MACE-MPA-0 (machine-learned potential) gives MgHgZn₂Te₄ in #115 a volume of 32.7 Å³ per atom.
PBEsol predicts that LiLaAg₂ in #123 (uniaxial [110] strain of -0.8%) has a volume of 22.3 Å³ per atom.
PBEsol gives CoPdNi₂Ge₄ in #6 a volume of 13.7 Å³ per atom.
rVV10 gives Cu₂Bi₂AsNCl₂ in #160 (at 1.5 GPa) a volume of 20.2 Å³ per atom.
PBE gives Ba₂ZrSnO₆ in #123 a volume of 14.9 Å³ per atom.
PBE predicts that Sc₂Si₃N₄O₃ in #113 has a volume of 11.2 Å³ per atom.
PBE predicts that HfMnAl in #38 has a volume of 15.9 Å³ per atom.
Experiment gives CaC2 (P-1) a volume of 16.32 Å³/atom (diffraction). PET-MAD-S 1.6 (machine-learned potential) predicts that monoclinic calcium carbide-II has a volume of 16.4 Å³ per atom.
PBE+U gives Sr₃GdMn₄O₁₂ in #6 a volume of 11.7 Å³ per atom.
r2SCAN predicts that PbGeSb₂TeSe₄ in #8 has a volume of 30.1 Å³ per atom.
PBEsol predicts that HfSiC₂ in #186 (under biaxial strain of -0.8% in the (0001) plane) has a volume of 12.9 Å³ per atom.
PBEsol predicts that Cd₃PbSe₄ in #38 has a volume of 30.7 Å³ per atom.
PBE predicts that MoAg in #65 (uniaxial [100] strain of +1.2%) has a volume of 16.6 Å³ per atom.
PBE predicts that VW₂CN₂ in #8 (under biaxial strain of +3% in the (010) plane) has a volume of 10.3 Å³ per atom.
As measured, unstrained NaAu2 (Fd-3m) has a volume of 20.16 Å³/atom (diffraction). PBE predicts that NaAu2 in Fd-3m (-0.5% biaxial strain in the (001) plane) has a volume of 20.8 Å³ per atom.
When MgSiO3 (Pbca) at ambient pressure is measured, the volume is 10.40 Å³/atom (diffraction). PET-OMAD-S (machine-learned potential) predicts that magnesium metasilicate (MgSiO₃) in #12 (at 6 GPa) has a volume of 9.6 Å³ per atom.
PET-OMAD-S (machine-learned potential) predicts that ordered Cd₀.₅Zn₀.₅S in #156 has a volume of 21.9 Å³ per atom.
In experiments on NaBr (Fm-3m), the volume is 26.65 Å³/atom (305 K, diffraction). PET-OMAD-S (machine-learned potential) gives rock salt sodium bromide a volume of 26.1 Å³ per atom.
GFN1-xTB (tight binding) gives SnSi₂ in #156 a volume of 25.2 Å³ per atom.
PBE gives InAlO₃ in #160 (under biaxial strain of -1.5% in the (101̄0) plane) a volume of 11.1 Å³ per atom.
PBEsol predicts that Pb₃SnTi₂O₉ in #99 (under biaxial strain of -1.5% in the (001) plane) has a volume of 13.1 Å³ per atom.
SevenNet-l3i5 (machine-learned potential) gives HfZrCN in R3m (-1.5% biaxial strain in the (0001) plane) a volume of 12.2 Å³ per atom.
PBEsol predicts that InGa₂AlAs₄ in #8 has a volume of 24.1 Å³ per atom.
r2SCAN predicts that Co₂PtSi₆ in #164 has a volume of 13.6 Å³ per atom.
PBEsol gives VZrC2 in P4/nmm a volume of 10.9 Å³ per atom.
r²SCAN+rVV10 predicts that Hf2Ag in I4/mmm has a volume of 20.2 Å³ per atom.
rev-vdW-DF2 gives SnCuO2 in P4mm a volume of 15.5 Å³ per atom.
MACE-MPA-0 (machine-learned potential) predicts that SnOS in #198 has a volume of 16.0 Å³ per atom.
optB88-vdW predicts that PtMoSe₄ in #164 has a volume of 22.3 Å³ per atom.
When unstrained MnNi (P4/mmm) is measured, the volume is 11.89 Å³/atom (diffraction). PET-OMat-S (machine-learned potential) gives MnNi in #38 (uniaxial [010] strain of +3%) a volume of 11.0 Å³ per atom.
PBE gives ordered Sn₀.₅Si₀.₅O₂ in #186 a volume of 22.8 Å³ per atom.
MACE-MPA-0 (machine-learned potential) gives In₂AlAsSb₂ in #156 a volume of 31.6 Å³ per atom.